Crystal, Space group, System, Method, Result, experimental value
rhombohedral NbMoCN, "R3m, no. 160", under 9 GPa, DFT (PBE), ΔV/V -2.987 %, -
AlIn3O6, R3, -3% biaxial strain in the (10-10) plane, PET-OMAD-S (machine-learned potential), strain energy E_s 18.11 meV per atom; average in-plane stress (tensile positive) -8.487 GPa, -
Si6Ge5Sn, Cm, -, GFN1-xTB (tight binding), wavenumber of the lowest-lying optical phonon at the Brillouin zone centre (negative if imaginary) 38.95 cm-1, -
CuZnO2, P21/m, -, rVV10, avg. NN distance at the Cu site (4 neighbors) 1.980 Å, -
monoclinic Ti3HfSi4, "Pm, no. 6", +2.4% strain applied along the [001] axis, DFT (PBE), N(E) within ~0.2 eV of E_F 0.303 states/eV per atom, -
MgLaTl, P-62m, -0.8% uniaxial strain along [11-20], DFT (PBEsol), cell volume per atom 27.5 Å³/atom, unstrained MgLaTl (P-62m): volume 28.07 Å³/atom (diffraction)
hexagonal VGaO2Se2, "P-6m2, no. 187", -, PBE+D3(BJ), spin polarisation in the vicinity of the Fermi level -45.53 %; largest on-site spin moment 0.415 μ_B, -
trigonal Cd3MgS2Se2, "P3m1, no. 156", -, r2SCAN meta-GGA, E_f -0.99 eV atom⁻¹, -
hexagonal VRbCl3, "P63/mmc, no. 194", -, PET-OMat-S (machine-learned potential), cell volume per atom 27.7 Å³/atom, volume 25.77 Å³/atom (diffraction)
Ge2SiN4, Cc, -, SevenNet-0 (machine-learned potential), E_f -0.38 eV atom⁻¹, -
hexagonal zirconium(III) nitride (ZrN), "P63/mmc, no. 194", -, DFT-LDA, N(E) within ~0.2 eV of E_F 0.271 states/eV per atom, -
β-Ta, P42/mnm, -1% uniaxial strain along [001], DFT (PBEsol), cell volume per atom 18.0 Å³/atom, "unstrained Ta (P-421m): volume 18.44 Å³/atom (295 K, diffraction)"
rhombohedral NbHfSi2, "R-3m, no. 166", -, r2SCAN meta-GGA, N(E) within ~0.2 eV of E_F 0.542 states/eV per atom; Fermi velocity averaged over the Fermi surface 4.196 10⁵ m/s, -
tetragonal Zr2SrBaO6, "P4/mmm, no. 123", +0.8% strain applied along the [100] axis, MACE-MPA-0 (machine-learned potential), cell volume per atom 15.2 Å³/atom, -
Li4SiO4, Cmcm, -, DFT (PBEsol), E_f -2.44 eV atom⁻¹, Li4SiO4 (P21/m): formation enthalpy -552.5 kcal/mol (298 K)
orthorhombic InSrGe, "Pnma, no. 62", -, DFT (PBEsol), maximum first-shell bond length around strontium 3.778 Å, -